With HSE06, we obtain for LiSbSe₂ [No. 166] a calculated minimum vertical band gap of 1.121 eV.

With HSE06, we obtain for CuK₄RbO₂S [No. 123] (remark: without LO-TO splitting) a highest phonon wavenumber at q = 0 (without LO–TO splitting) of 635 cm^-1.

With PET-MAD-S 1.6 (machine-learned potential), we obtain for In₄NPAs₂ [No. 38] a formation energy per atom of -0.2 eV/atom.

Calculations on AlScF₆ [No. 225] with HSE06 (remark: doubtful: it includes the strain energy of another functional's geometry) yield a formation energy per atom of -4.0 eV/atom.

Calculations on YPd2Al [P63/mmc] with PBEsol yield a formation energy per atom of -0.9 eV/atom.

Calculations on Ni₆MoHf [No. 187] with HSE06 yield a C33 of 389.6 GPa, a C44 of 71.28 GPa, a polycrystalline Poisson's ratio ν (Hill average) of 0.308, a longitudinal sound velocity vl (polycrystalline) of 5.697 km/s, an aggregate shear-wave velocity VS of 3.000 km/s and a Debye temperature from elastic constants of 436.2 K.

With HSE06, we obtain for ZnMg₂O₃ [No. 131] a calculated minimum vertical band gap of 3.727 eV.

Calculations on PdNiVTi₅ [No. 25] with r²SCAN+SOC yield a volume of 15 Å^3/atom.

Calculations on GaIn₃Se₂S₂ [No. 160] (at 4.5 GPa) with r²SCAN+D3(BJ) yield a volume of 24 Å^3/atom.

With PBEsol, we obtain for Ru₄ZrMg [No. 216] (+1% biaxial strain in the (001) plane) a volume of 16 Å^3/atom.

Calculations on Pb₂O₃ (lead sesquioxide) [No. 14] (+3% uniaxial strain along [100]) with HSE06 yield a calculated energy gap of 2.0 eV.

Calculations on Ti₅Mg [No. 187] with r2SCAN yield a volume of 18 Å^3/atom.

With vdW-DF-C09, we obtain for Zn₇MgO₈ [No. 156] (-1.5% biaxial strain in the (0001) plane) a calculated minimum vertical band gap of 1.156 eV.

Calculations on GaInP2 [C2/m] with evGW@r²SCAN yield a calculated energy gap of 1.2 eV. In the lab, Ga0.5In0.5P (alloy, F-43m) shows a band gap of 1.9 eV (298 K, direct, random alloy (disordered Ga/In)).

With r2SCAN, we obtain for Al₂PtTi [No. 123] (remark: doubtful) a Drude plasma energy ħω_p averaged over directions of 3.725 eV and an intraband plasma frequency ωp (E ∥ ab) of 3.394 eV.

Calculations on Ti3WC3N [R3m] with rMS-RPBEl yield a N(E) within ~0.2 eV of EF of 0.338 states/eV per atom.

With LDA, we obtain for Sb3GaS4Te2 [Cm] a N(E) within ~0.2 eV of EF of 0.251 states/eV per atom.

With r²SCAN+rVV10, we obtain for Pb₂VI₆ [No. 12] a calculated energy gap of 1.9 eV.

Calculations on chalcopyrite zinc germanium arsenide (+2.4% biaxial strain in the (110) plane) with HSE06 yield a calculated minimum vertical band gap of 0.657 eV, an E(ε) − E(0) of 11.87 meV/atom and an average of the two in-plane principal stresses (tension taken as positive) of 3.377 GPa. As measured, unstrained ZnGeAs2 (I-42d) has a band gap of 1.15 eV.

With PBEsol, we obtain for Zn₂GeTe₄ [No. 121] a C13 of 27.40 GPa, a C33 of 50.17 GPa, a C44 of 27.90 GPa, a polycrystalline Poisson's ratio ν (Hill average) of 0.256, a longitudinal sound velocity vl (polycrystalline) of 3.132 km/s and an aggregate shear-wave velocity VS of 1.794 km/s.

With PBEsol on HSE06 bands+SOC, we obtain for ZnMgO₂ [No. 129] (at 2 GPa) an electron mobility averaged over all directions at 300 K of 263.5 cm² V⁻¹ s⁻¹, an electron mobility in the ab plane at 300 K of 269.0 cm² V⁻¹ s⁻¹ and a mobility of electrons parallel to the c axis at T = 300 K of 252.7 cm² V⁻¹ s⁻¹.

With PBEsol, we obtain for Li4Ge4AsP3 [R3m] a Debye temperature from elastic constants of 335.8 K.

With MACE-MPA-0 (machine-learned potential), we obtain for ZrLaBa₂O₆ [No. 12] (-1.6% uniaxial strain along [010]) a volume of 17 Å^3/atom.

Calculations on Ca2Zn3CdGa2Al2 [C2] with LDA (remark: doubtful: it includes the strain energy of another functional's geometry) yield an energy relative to the composition-weighted average of CaZn₂GaAl and CaCd₂GaAl in their Imm2 forms of 16.09 meV/atom.